Simulation summary

Task: estimate the optB88-vdW result for a 2D slab of AuAsTe [#29] (1L nanosheet).
Answer: EA 4.13 eV

Task: estimate the r2SCAN+D4 result for RbSbF$_3$Br(0 1 0) surface [#2] (13.6-Å-thick slab).
Answer: EA 1.91 eV

Q: What does HISS give for the (010) surface of Cs2AgCuO4 [Amm2] (5.2 Å film)?
A: The EA is 1.16 eV.

Q: What does HSE03+SOC give for CaCuSb(11-20) surface [#194] (6.6-Å-thick slab)?
A: The EA is 3.51 eV.

Task: estimate the DFT-r2SCAN result for the (100) surface of SrTiO3 [P21/m] (5.4 Å film).
Answer: EA 1.12 eV
In the lab, SrTiO3 (perovskite, Pm-3m) shows an electron affinity of 4.1 eV (single crystal).

Q: What does SCAN+rVV10 give for a thin film exposing the (001) face of RbTiSe$_2$ (slab thickness of about 8 Å, indexed in the ordered cell, Se atoms nearest the surface replaced with S)?
A: The EA is 3.65 eV.

Task: estimate the HISS result for LiBa$_2$CuP$_2$(11-20) surface [#187] (8.6-Å-thick slab).
Answer: EA 1.74 eV

Task: estimate the r2SCAN+rVV10 result for a 2D slab of SnGeSTe [#6] (1L nanosheet) (remark: doubtful).
Answer: EA 4.27 eV

Task: estimate the BEEF-vdW result for the (100) surface of Mg2ZnN2 [C2/m] (13.9 Å film).
Answer: EA 3.76 eV

Q: What does DFT-r2SCAN give for MgZn$_2$O$_3$(0 1 0) surface [#9] (9.6-Å-thick slab)?
A: The EA is 3.50 eV.

Task: estimate the DFT (LDA) result for a (101) film of RbIF (about 8 Å thick (on the ordered crystal's own axes), with Cs for the outermost Rb).
Answer: EA 2.64 eV

Task: estimate the DFT-r2SCAN result for HgSbAs(11-20) surface [#156] (4.0-Å-thick slab).
Answer: EA 4.41 eV